Simulation summary

Formula, Space group, System, Theory, Remark, Conduction band minimum below the vacuum level [eV], experimental value
monoclinic InAlGa2P4(010) surface, Cm, 9.9 Å thick film, PBE+D3(BJ), -, 3.9, -
ferroelectric LiNbO3(11-20) surface, -, 7.7 Å thick film, HSE06, -, 4.2, LiNbO3 (R3c): electron affinity 1.5 eV
wurtzite InSb(10-10) surface, P6_3mc, 15.9 Å thick film, PBE, -, 4.1, InSb (F-43m): electron affinity 4.59 eV
tetragonal NaLaO2(001) surface, I4_1/amd, 11.4 Å thick film, HSE06@PBE, -, 1.0, -
NaCl-type MgSe(110) surface, -, 11.7 Å thick film, LAK, -, 3.5, -
ZrO2, -, "(001)-oriented slab, thickness ≈ 8 Å, Hf substituted for the outermost Zr", HSE06@PBE, -, 1.5, -
rhombohedral HfNI, R-3m, "freestanding sheet, 2L", PBE+D3(BJ), -, 4.0, -
Ga2Al2P3As, Cm, "(010) surface, 7.8 Å film", PBE, -, 3.9, -
Sb2S2BrI, -, "substitutional selenium on the iodine site in a sheet, with 25% selenium", HSEsol, doubtful, 5.6, -
wurtzite HgS(11-20) surface, -, 8.3 Å thick film, PBEsol, -, 4.8, -
CuPt-ordered Ga0.5Al0.5As(11-20) surface, R3m, 8.0 Å thick film, HSE06, -, 3.9, -
rhombohedral LiGaSe2(11-20) surface, R3m, 10.1 Å thick film, MS2, -, 4.4, -